DFT results

| crystal | symmetry | case | theory | remark | result | experiment |
|---|---|---|---|---|---|---|
| BaSnHf2O6 | P4/mmm | at 5 GPa | PBE0 | - | calculated E_gap 5.0 eV | - |
| 2H-copper aluminum dioxide | - | - | PBEsol | without LO-TO splitting | ω_max(Γ) 834 1/cm | CuAlO2 (delafossite 3R, R-3m): highest zone-centre phonon 773 cm⁻¹ (powder, 300 K, Raman spectroscopy) |
| rhombohedral CdHgSeTe | R3m | uniaxial strain ε = +0.5% along [0001] | PET-OMAD-S (machine-learned potential) | - | average volume per atom 32 Å³ per atom | - |
| tetragonal Ag3In2Sn | P4/mmm | uniaxial strain ε = +0.75% along [100] | LAK | - | density of states N(E) averaged over approximately EF ± 0.2 eV 0.341 states/eV per atom | - |
| tin(II) oxide | - | freestanding sheet | LDA+U | - | EA 2.7 eV | - |
| orthorhombic GeSi2O6 | C222 | under biaxial strain of -1.5% in the (001) plane | PBE | - | strain energy 2.673 meV per atom; mean in-plane normal stress in the tension-positive convention -1.747 GPa | - |
| monoclinic PtNi3SiGe3 | Pm | - | PBE | - | density of states N(E) averaged over approximately EF ± 0.2 eV 0.353 states/eV per atom; Hill-averaged shear modulus GH 60.36 GPa; Hill Young's modulus EH 157.7 GPa; polycrystalline Poisson's ratio ν (Hill average) 0.307; longitudinal sound speed in the polycrystalline material 4.929 km/s; aggregate shear-wave velocity VS 2.602 km/s | - |
| orthorhombic divanadium pentoxide | Pbam | - | PBE | - | average volume per atom 15 Å³ per atom | V2O5 (Pmmn): volume 12.80 Å³/atom (292 K, diffraction) |
| tetragonal Mn2AuZn | P4/mmm | - | r2SCAN | - | density of states N(E) averaged over approximately EF ± 0.4 eV 0.442 states/eV per atom; maximum site-projected spin moment 4.135 μ_B | - |
| rhombohedral Ni4AgCuSn2 | R-3m | under biaxial strain of +0.75% in the (10-10) plane | PBE | - | density of states N(E) averaged over approximately EF ± 0.2 eV 0.562 states/eV per atom; strain energy 0.710 meV per atom; mean in-plane normal stress in the tension-positive convention 1.055 GPa | - |
| tetragonal KCdSb | P4/nmm | uniaxial strain ε = -0.75% along [110] | SevenNet-0+D3(BJ) (machine-learned potential) | - | strain energy 0.107 meV per atom; uniaxial normal stress (compression negative) -0.150 GPa | - |
| CdHgTe2 | P3m1 | -0.5% uniaxial strain along [11-20] | PBEsol | - | a-axis length 4.596 angstrom; cell parameter along the c axis 7.532 angstrom; density 6.874 g/cm³; ⟨dNN⟩ 2.812 angstrom; minimum distance from Te to its nearest neighbors 2.808 angstrom; longest Te bond length in the first coordination shell 2.822 angstrom | - |
| tetragonal barium dioxide | I4/mmm | - | r2SCAN | - | Hill-averaged shear modulus GH 39.94 GPa; Hill Young's modulus EH 102.2 GPa; elastic stiffness coefficient c11 138.0 GPa; elastic stiffness coefficient c12 69.53 GPa; elastic stiffness coefficient c13 35.57 GPa | - |
| rhombohedral BiVC2 | R3m | - | PBE+D3(BJ) | doubtful: the gap is so narrow that the bands may be inverted | directionally averaged hole effective mass (harmonic mean) 0.491 m0 | - |
| MnNiP | P-62m | - | PBEsol | - | density of states N(E) averaged over approximately EF ± 0.2 eV 0.635 states/eV per atom; spin polarization around the Fermi energy -60.99 %; maximum site-projected spin moment 2.303 μ_B | - |
| tetragonal zirconium orthogermanate | I-4m2 | under biaxial strain of -1.5% in the (110) plane | r2SCAN | - | a-axis length 3.830 angstrom; cell parameter along the c axis 10.05 angstrom; density 5.136 g/cm³; ⟨dNN⟩ 1.917 angstrom; minimum distance from O to its nearest neighbors 1.863 angstrom; longest O bond length in the first coordination shell 2.445 angstrom | - |
| tetragonal CdZnS2 | P-4m2 | P222 site ordering | PBE | - | a-axis length 4.032 angstrom; cell parameter along the c axis 5.655 angstrom; density 4.370 g/cm³; ⟨dNN⟩ 2.422 angstrom | - |
| cubic CaCo2O4 | Fd-3m | - | r2SCAN | - | E − E(Pnma) 94.41 meV per atom | - |
| trigonal Zn5HgS6 | P3m1 | - | LDA | - | elastic stiffness coefficient c13 52.72 GPa; elastic stiffness coefficient c33 159.1 GPa; elastic stiffness coefficient c44 26.79 GPa; polycrystalline Poisson's ratio ν (Hill average) 0.328; longitudinal sound speed in the polycrystalline material 4.932 km/s; aggregate shear-wave velocity VS 2.498 km/s | - |
| trigonal TiPtS2Se2 | P3m1 | - | PBE+D3(BJ) | - | average volume per atom 20 Å³ per atom | - |
| orthorhombic Zr3GeO8 | Pmmm | uniaxial strain ε = +3% along [010] | r2SCAN | - | calculated lowest direct bandgap 1.823 eV | - |
| monoclinic SnPtS2Se2 | Pm | - | LDA | doubtful: it includes the strain energy of another functional's geometry | E_form -0.5 eV/atom | - |
| anatase titanium(IV) oxide | I41/amd | under biaxial strain of -2% in the (110) plane | PBEsol | - | electron band mass 0.54 m0 | unstrained TiO2 (anatase, I41/amd): electron mass 1 m_e (smallest effective mass, slightly oxygen-deficient) |
| orthorhombic Co2PdNi | Cmmm | - | MACE-MPA-0 (machine-learned potential) | - | Hill-averaged shear modulus GH 105.1 GPa; Hill Young's modulus EH 267.1 GPa; polycrystalline Poisson's ratio ν (Hill average) 0.271; longitudinal sound speed in the polycrystalline material 5.905 km/s; aggregate shear-wave velocity VS 3.309 km/s; ΘD (elastic) 475.8 K | - |
| monoclinic Ga5AlP4As2 | Cm | - | PBEsol | - | E_form -0.4 eV/atom | - |
| W3Re | Immm | - | EAM (force field) | without LO-TO splitting | ω_max(Γ) 198 1/cm | - |
| orthorhombic PbZnSSe | Pmm2 | - | PBE | - | E_form -0.4 eV/atom | - |
| trigonal ScInAlN3 | P3m1 | - | AM05 | - | electron band mass 0.52 m0 | - |
| trigonal trimagnesium dibismuthide | - | - | PBEsol | doubtful | elastic stiffness coefficient c44 14.94 GPa; polycrystalline Poisson's ratio ν (Hill average) 0.320; longitudinal sound speed in the polycrystalline material 3.198 km/s; aggregate shear-wave velocity VS 1.646 km/s; ΘD (elastic) 181.8 K | longitudinal speed of sound 3.12 km/s (polycrystal, resonant ultrasound spectroscopy), transverse speed of sound 1.522 km/s (polycrystal, resonant ultrasound spectroscopy), Debye temperature 175 K (single crystal, calorimetric, T^3 term of low-temperature heat capacity) |
| monoclinic PtIr3GeSi3 | Pm | - | PET-OMat-S (machine-learned potential) | - | E_form -0.6 eV/atom | - |
| tetragonal LiMg6GaO8 | P4/mmm | - | r²SCAN+rVV10 | doubtful: it includes the strain energy of another functional's geometry | E_form -2.8 eV/atom | - |
| monoclinic HfGeSiO6 | P2 | - | MACE-MPA-0 (machine-learned potential) | - | min. optical phonon freq. at Γ (imag. as negative) -73.71 1/cm | - |